Computed values

crystal & symmetry & system & functional & volume [Å³ per atom] & experimental value \\
\hline
Sr2Ir3Au & R-3m & - & PBEsol & 19.2 & - \\
Cs$_{4}$Cu$_{3}$Ag & Pmm2 & - & AM05 & 39.6 & - \\
RaF2 & Fm-3m & - & HSE06 & 21.8 & volume 21.52 Å³/atom (diffraction) \\
Si & Ia-3 & +3% uniaxial strain along [001] & TPSS & 18.5 & unstrained Si (Ia-3): volume 18.26 Å³/atom (diffraction) \\
A15 Nb3Si & Pm-3n & - & SevenNet-0 (machine-learned potential) & 16.9 & Nb3Si (Pm-3m): volume 18.79 Å³/atom (diffraction) \\
BaMgAg$_{2}$Si & I$\bar{4}$m2 & - & HISS & 24.1 & - \\
MgY$_{3}$Ga$_{2}$ & P4/mmm & - & MS-B86bl & 24.4 & - \\
Zn4SSe2Te & P-4m2 & - & PBEsol & 22.9 & - \\